Simulation summary

Measurements on OsS2 (Pa-3) find a = 5.619 Å (pyrite). DFT-r2SCAN gives pyrite-type OsS2 [Pa-3] a lattice parameter a of 5.638 Å.
In experiments on NdPt2 (Fd-3m), a = 7.694 Å (C15 Cu2Mg type). DFT-PBEsol gives NdPt2 [Fd-3m] a lattice parameter a of 7.692 Å.
In the lab, OsSe2 (Pa-3) shows a = 5.93 Å (C2 (pyrite type)). revPBE gives pyrite-type OsSe<sub>2</sub> a lattice parameter a of 6.033 Å.
In the lab, FeCr2O4 (Fd-3m) shows a = 8.393 Å (spinel). optB88-vdW gives spinel FeCr<sub>2</sub>O<sub>4</sub> a lattice parameter a of 8.355 Å.
Measurements on HgCl (I4/mmm) find a = 4.478, c = 10.91 Å (calomel, 299 K, X-ray diffraction). PBE0 gives calomel (HgCl) a lattice parameter a of 4.701 Å and a c of 11.026 Å.
Experiment gives Bi3(TeO6)(BO3) (P63) a = 8.751, c = 5.898 Å (293 K, diffraction). DFT-PBEsol gives Bi3(TeO6)(BO3) [P63] a lattice parameter a of 8.821 Å and a c of 5.781 Å.
When Fe2CoSi (F-43m) is measured, a = 5.64 Å (polycrystal, 295 K, powder X-ray diffraction). r²SCAN+D4 gives XA-type Fe<sub>2</sub>CoSi a lattice parameter a of 5.550 Å.
Measurements on Pb3(B3O7)(NO3) (Pnma) find a = 10.348, b = 7.891, c = 11.212 Å (293 K, diffraction, on the paper's own axes). RPBE predicts that Pb3(B3O7)(NO3) [Pnma] (remark: it relaxed far from the starting structure) has a lattice parameter a of 10.934 Å, a unit-cell edge length b of 8.355 Å and a c of 11.710 Å.